Computed values

When antiperovskite Fe₃SnC (space group Pm3̄m, no. 221) is calculated with r2SCAN, the calculated band-gap energy is 0.0 eV. We ran r2SCAN+rVV10 on Hg₂Cd₂ZnTe₅ (space group C2, no. 5) and found that its calculated band-gap energy is 0.6 eV. When Ba₂MgC₆O₆N₆ (space group R3̄, no. 148) is calculated with HSE06, the calculated band-gap energy is 5.7 eV. When MgSnN₂ (space group Pmc2₁, no. 26) is calculated with r2SCAN, the calculated band-gap energy is 1.4 eV. When MgSnN2 (alloy, Fm-3m) is measured, the band gap is 2.3 eV. When CdAsP (space group I2₁2₁2₁, no. 24) is calculated with r2SCAN, the calculated band-gap energy is 0.8 eV. When LiLa₄NiO₈ (space group Cmmm, no. 65) is calculated with HSE06, the calculated band-gap energy is 3.6 eV. When Cu₂Zn₃O₂(AsO₄)₂ (space group P1̄, no. 2) is calculated with r2SCAN+U+rVV10, the calculated band-gap energy is 2.1 eV. When Al₆C₃N₂ (space group R3̄m, no. 166) is calculated with HSE06, the calculated band-gap energy is 0.4 eV.